Calculated properties

Pb4S3Se [P4/mmm]
functional: GGA-PBEsol
remark: without LO-TO splitting
highest Γ-point phonon frequency: 202 cm-1

RbIO3 [R3m]
functional: GGA-PBEsol
remark: without LO-TO splitting
highest Γ-point phonon frequency: 706 cm-1

CuNi4Sc [No. 216], at 4 GPa
functional: GGA-PBEsol
remark: without LO-TO splitting
highest Γ-point phonon frequency: 423 cm-1

AlRbSi [No. 194]
functional: GGA-PBEsol
remark: without LO-TO splitting
highest Γ-point phonon frequency: 436 cm-1

SrCaAu2Zn [Imm2], +2% uniaxial strain along [001], other dimensions held
functional: GGA-PBEsol
remark: without LO-TO splitting
highest Γ-point phonon frequency: 160 cm-1

BaAl2Se2Te2 [Cccm]
functional: PET-OMAD-S (machine-learned potential)
remark: without LO-TO splitting
highest Γ-point phonon frequency: 389 cm-1

Sc3AsS2Se4 [No. 8]
functional: HSE06+D3(BJ)
remark: without LO-TO splitting
highest Γ-point phonon frequency: 343 cm-1

InCu3 [No. 221]
functional: r²SCAN
remark: without LO-TO splitting
highest Γ-point phonon frequency: 209 cm-1

L12 Ir3Zr [No. 221]
functional: GGA-PBEsol
remark: without LO-TO splitting
highest Γ-point phonon frequency: 211 cm-1

ZnMgTe2 [No. 115], [001] axis strained uniaxially by -2.4%
functional: GGA-PBEsol
remark: without LO-TO splitting
highest Γ-point phonon frequency: 273 cm-1

K5H4Cl [No. 71], cell parameters taken from Rb5H4Cl
functional: r²SCAN
remark: without LO-TO splitting
highest Γ-point phonon frequency: 634 cm-1

VTaMgO2F8 [No. 8]
functional: rVV10
remark: without LO-TO splitting
highest Γ-point phonon frequency: 1068 cm-1

NiIrScY [No. 216]
functional: GGA-PBEsol
remark: without LO-TO splitting
highest Γ-point phonon frequency: 233 cm-1

K2Rb3CsAs2 [No. 156], ε = +2% along [0001], all other strain components zero
functional: GGA-PBEsol
remark: without LO-TO splitting
highest Γ-point phonon frequency: 126 cm-1

GaCu2AsSe4 [No. 121]
functional: GGA-PBEsol
remark: without LO-TO splitting
highest Γ-point phonon frequency: 230 cm-1

GeGaSbSe [No. 156]
functional: SevenNet-0+D3(BJ) (machine-learned potential)
remark: without LO-TO splitting
highest Γ-point phonon frequency: 265 cm-1

Co3Fe2Mn [No. 123], ε_biax = -1.2% in the (110) plane
functional: MACE-MPA-0 (machine-learned potential)
remark: without LO-TO splitting
highest Γ-point phonon frequency: 263 cm-1

Cd2RbCsP2 [No. 99], ε_biax = -1.6% in the (001) plane
functional: GGA-PBEsol
remark: without LO-TO splitting
highest Γ-point phonon frequency: 256 cm-1

SrCsH2F [No. 123], at 0.5 GPa
functional: r2SCAN+D3(BJ)-ATM
remark: without LO-TO splitting
highest Γ-point phonon frequency: 1111 cm-1

Ga7P2Bi4Sb [R3m]
functional: MACE-MPA-0 (machine-learned potential)
remark: without LO-TO splitting
highest Γ-point phonon frequency: 341 cm-1

Cd4ZnSSeTe3 [No. 8], cell parameters taken from Mg4ZnSSeTe3
functional: MACE-MPA-0 (machine-learned potential)
remark: without LO-TO splitting
highest Γ-point phonon frequency: 266 cm-1

ZrYF6 [No. 225], [110] axis strained uniaxially by +0.5%
functional: PET-OMAD-S (machine-learned potential)
remark: without LO-TO splitting
highest Γ-point phonon frequency: 573 cm-1

PbBe3S3Se [No. 156]
functional: BLYP+U
remark: without LO-TO splitting
highest Γ-point phonon frequency: 495 cm-1

LiO8 [No. 8], at 3 GPa
functional: PET-OMAD-S (machine-learned potential)
remark: without LO-TO splitting
highest Γ-point phonon frequency: 1519 cm-1

PbCdAg2Se2Te2 [No. 42]
functional: PET-OMAD-S (machine-learned potential)
remark: without LO-TO splitting
highest Γ-point phonon frequency: 167 cm-1

ScSbS2 [No. 1], cell parameters taken from ScBiS2
functional: PET-MAD-S 1.6 (machine-learned potential)
remark: doubtful; without LO-TO splitting
highest Γ-point phonon frequency: 344 cm-1

palmierite-type V2Ba3O8, at 12 GPa
functional: GGA-PBEsol
remark: without LO-TO splitting
highest Γ-point phonon frequency: 911 cm-1

ZnFe2Y [No. 160]
functional: GGA-PBEsol
remark: without LO-TO splitting
highest Γ-point phonon frequency: 319 cm-1

Heusler Co2MnGa [Fm-3m], -2% biaxial strain in the (111) plane
functional: PET-OMat-S (machine-learned potential)
remark: without LO-TO splitting
highest Γ-point phonon frequency: 287 cm-1
experimental value: Co2MnGa (Fm-3m): highest zone-centre phonon = 260 cm⁻¹ (film, room-temperature infrared reflectance and transmittance)

TiHf2Te6 [No. 164], +2% biaxial strain in (0001), no Poisson relaxation
functional: r2SCAN+D3(BJ)
remark: without LO-TO splitting
highest Γ-point phonon frequency: 238 cm-1

Li7TaO6 [R3], -1.2% biaxial strain in the (0001) plane
functional: r²SCAN
remark: without LO-TO splitting
highest Γ-point phonon frequency: 768 cm-1

Al6PAs5 [No. 115], at 1 GPa
functional: GGA-PBEsol
remark: without LO-TO splitting
highest Γ-point phonon frequency: 434 cm-1